Computed values

1. L12 TiPd₃: r2SCAN volume per atom 14.8 Å³/atom; vs experiment: volume = 13.94 Å³/atom (diffraction)
2. cubic Os₂TiSi (space group Fm3̄m, #225): PBE volume per atom 13.8 Å³/atom